Simulation summary

LaPtAuSi$_2$ [P4/nmm] by PET-OMat-S (machine-learned potential) -> c$_{44}$ 65.27 GPa, VRH Poisson's ratio 0.306, longitudinal sound velocity v$_l$ (polycrystalline) 4.399 km s⁻¹, transverse wave speed c$_T$ in a polycrystalline solid 2.326 km s⁻¹, Debye temperature from elastic constants 289.5 K
BeCd2SeTe2 [I-4m2] by PET-OMat-S (machine-learned potential) -> c$_{44}$ 25.81 GPa, VRH Poisson's ratio 0.306, longitudinal sound velocity v$_l$ (polycrystalline) 3.624 km s⁻¹, transverse wave speed c$_T$ in a polycrystalline solid 1.915 km s⁻¹, Debye temperature from elastic constants 206.7 K
TiCoAl$_2$ [R3m] by MACE-MPA-0 (machine-learned potential) -> c$_{44}$ 35.35 GPa, VRH Poisson's ratio 0.420, longitudinal sound velocity v$_l$ (polycrystalline) 5.396 km s⁻¹, transverse wave speed c$_T$ in a polycrystalline solid 2.002 km s⁻¹, Debye temperature from elastic constants 277.7 K
HfZr$_5$N$_6$ [P$\bar{6}$2m] by PET-OMat-S (machine-learned potential) -> c$_{44}$ 104.7 GPa, maximum phonon frequency at Γ (simulation cell) 636.5 cm-1, ΔH$_{mix}$ relative to ZrN (P$\bar{6}$2m) and HfN (P$\bar{6}$2m) 16.21 meV/atom, VRH Poisson's ratio 0.285, longitudinal sound velocity v$_l$ (polycrystalline) 6.803 km s⁻¹, transverse wave speed c$_T$ in a polycrystalline solid 3.733 km s⁻¹
Sc$_2$O$_3$ (scandium oxide) [R$\bar{3}$c] by AM05 -> c$_{44}$ 86.75 GPa, VRH Poisson's ratio 0.299, longitudinal sound velocity v$_l$ (polycrystalline) 8.620 km s⁻¹, transverse wave speed c$_T$ in a polycrystalline solid 4.617 km s⁻¹, Debye temperature from elastic constants 678.9 K; vs lab value: Sc2O3 (Ia-3): Poisson's ratio 0.288 (polycrystal, 99.8% dense, ultrasonic pulse-echo), longitudinal speed of sound 8.803 km/s (polycrystal, 99.8% dense, ultrasonic pulse-echo), transverse speed of sound 4.801 km/s (polycrystal, 99.8% dense, ultrasonic pulse-echo)
WC-type VN [P-6m2] by PET-MAD-S 1.6 (machine-learned potential) -> c$_{44}$ 237.6 GPa, VRH Poisson's ratio 0.164, longitudinal sound velocity v$_l$ (polycrystalline) 10.10 km s⁻¹, transverse wave speed c$_T$ in a polycrystalline solid 6.405 km s⁻¹, Debye temperature from elastic constants 1026 K; vs lab value: VN (Fm-3m): Poisson's ratio 0.256 (film, VRH average of measured elastic constants); VN (NaCl type, Fm-3m): Debye temperature 527 K (298 K, diffraction, X-ray Debye-Waller factors)
Mn$_2$AlO$_6$ [P$\bar{3}$1m] by MACE-MPA-0 (machine-learned potential) -> c$_{44}$ 84.18 GPa, VRH Poisson's ratio 0.278, longitudinal sound velocity v$_l$ (polycrystalline) 7.750 km s⁻¹, transverse wave speed c$_T$ in a polycrystalline solid 4.298 km s⁻¹, Debye temperature from elastic constants 674.6 K
KGeVCl$_6$ [P312] by PBEsol -> c$_{44}$ 7.41 GPa, largest atomic spin magnetic moment 1.867 μ_B, VRH Poisson's ratio 0.315, longitudinal sound velocity v$_l$ (polycrystalline) 3.311 km s⁻¹, transverse wave speed c$_T$ in a polycrystalline solid 1.722 km s⁻¹, Debye temperature from elastic constants 190.0 K
CdZn$_4$S$_2$Te$_3$ [R3m] by PET-OMAD-S (machine-learned potential) -> c$_{44}$ 18.78 GPa, VRH Poisson's ratio 0.319, longitudinal sound velocity v$_l$ (polycrystalline) 3.963 km s⁻¹, transverse wave speed c$_T$ in a polycrystalline solid 2.045 km s⁻¹, Debye temperature from elastic constants 231.6 K
Sc$_4$TiAs$_5$ [I4/m] by PET-OMat-S (machine-learned potential) -> c$_{44}$ 36.73 GPa, VRH Poisson's ratio 0.255, longitudinal sound velocity v$_l$ (polycrystalline) 5.653 km s⁻¹, transverse wave speed c$_T$ in a polycrystalline solid 3.244 km s⁻¹, Debye temperature from elastic constants 395.7 K
Li$_2$BeGeSe$_4$ [I$\bar{4}$] by MACE-MPA-0+D3(BJ) (machine-learned potential) -> c$_{44}$ 33.11 GPa, maximum phonon frequency at Γ (simulation cell) 502.3 cm-1, VRH Poisson's ratio 0.318, longitudinal sound velocity v$_l$ (polycrystalline) 4.167 km s⁻¹, transverse wave speed c$_T$ in a polycrystalline solid 2.153 km s⁻¹, Debye temperature from elastic constants 260.4 K
CoPdNi$_4$ [P4mm] by MACE-MPA-0 (machine-learned potential) -> c$_{44}$ 130.4 GPa, VRH Poisson's ratio 0.300, longitudinal sound velocity v$_l$ (polycrystalline) 5.920 km s⁻¹, transverse wave speed c$_T$ in a polycrystalline solid 3.163 km s⁻¹, Debye temperature from elastic constants 462.6 K
Sn$_2$NiF$_6$ [P$\bar{3}$] by SevenNet-0 (machine-learned potential) (remark: doubtful: it relaxed to a cell whose proportions differ from the given one's by over 8%) -> c$_{44}$ 11.65 GPa, VRH Poisson's ratio 0.279, longitudinal sound velocity v$_l$ (polycrystalline) 3.259 km s⁻¹, transverse wave speed c$_T$ in a polycrystalline solid 1.803 km s⁻¹, Debye temperature from elastic constants 242.9 K
La$_4$Sn$_2$O [I4/mmm] by MACE-MPA-0 (machine-learned potential) -> c$_{44}$ 20.24 GPa, VRH Poisson's ratio 0.283, longitudinal sound velocity v$_l$ (polycrystalline) 3.671 km s⁻¹, transverse wave speed c$_T$ in a polycrystalline solid 2.019 km s⁻¹, Debye temperature from elastic constants 216.3 K
TlCoBiCl$_6$ [P312] by PBEsol -> c$_{44}$ 8.30 GPa, largest atomic spin magnetic moment 2.479 μ_B, VRH Poisson's ratio 0.342, longitudinal sound velocity v$_l$ (polycrystalline) 2.605 km s⁻¹, transverse wave speed c$_T$ in a polycrystalline solid 1.278 km s⁻¹, Debye temperature from elastic constants 138.6 K
CoPt$_7$ [Fm$\bar{3}$m] by PBEsol -> c$_{44}$ 110.5 GPa, largest atomic spin magnetic moment 2.071 μ_B, mixing energy relative to Co and Pt in the Fm$\bar{3}$m structure -26.72 meV/atom, VRH Poisson's ratio 0.351, longitudinal sound velocity v$_l$ (polycrystalline) 4.446 km s⁻¹, transverse wave speed c$_T$ in a polycrystalline solid 2.128 km s⁻¹
VCd$_3$Ga$_3$ [R$\bar{3}$m] by PET-MAD-S 1.6 (machine-learned potential) -> c$_{44}$ 27.44 GPa, maximum phonon frequency at Γ (simulation cell) 241.1 cm-1, VRH Poisson's ratio 0.299, longitudinal sound velocity v$_l$ (polycrystalline) 4.152 km s⁻¹, transverse wave speed c$_T$ in a polycrystalline solid 2.225 km s⁻¹, Debye temperature from elastic constants 277.6 K
PdNi$_2$Si$_4$ [R$\bar{3}$m] by SevenNet-l3i5 (machine-learned potential) -> c$_{44}$ 46.60 GPa, VRH Poisson's ratio 0.418, longitudinal sound velocity v$_l$ (polycrystalline) 5.727 km s⁻¹, transverse wave speed c$_T$ in a polycrystalline solid 2.151 km s⁻¹, Debye temperature from elastic constants 302.7 K
V$_3$Ru$_2$Ga$_2$ [R$\bar{3}$m] by PET-OMAD-S (machine-learned potential) -> c$_{44}$ 63.44 GPa, VRH Poisson's ratio 0.333, longitudinal sound velocity v$_l$ (polycrystalline) 5.874 km s⁻¹, transverse wave speed c$_T$ in a polycrystalline solid 2.942 km s⁻¹, Debye temperature from elastic constants 414.8 K
HfZr$_6$In [P$\bar{6}$m2] by PET-MAD-S 1.6 (machine-learned potential) -> c$_{44}$ 26.87 GPa, VRH Poisson's ratio 0.432
Ba$_2$SrCa [P4mm] by PET-OMat-S (machine-learned potential) -> c$_{44}$ 10.36 GPa, VRH Poisson's ratio 0.293
RhCo4Al5 [P4/mmm] by PET-OMat-S (machine-learned potential) -> c$_{44}$ 130.1 GPa, VRH Poisson's ratio 0.265, longitudinal sound velocity v$_l$ (polycrystalline) 6.867 km s⁻¹, transverse wave speed c$_T$ in a polycrystalline solid 3.883 km s⁻¹, Debye temperature from elastic constants 561.5 K
Na$_3$YCl$_6$ (sodium yttrium chloride) [R$\bar{3}$] by PBEsol -> c$_{44}$ 11.87 GPa, VRH Poisson's ratio 0.314, longitudinal sound velocity v$_l$ (polycrystalline) 3.828 km s⁻¹, transverse wave speed c$_T$ in a polycrystalline solid 1.995 km s⁻¹, Debye temperature from elastic constants 223.6 K
Pb$_4$CdS$_3$Se$_2$ [R3m] by SevenNet-0 (machine-learned potential) -> c$_{44}$ 26.24 GPa, VRH Poisson's ratio 0.345, longitudinal sound velocity v$_l$ (polycrystalline) 3.160 km s⁻¹, transverse wave speed c$_T$ in a polycrystalline solid 1.536 km s⁻¹, Debye temperature from elastic constants 171.6 K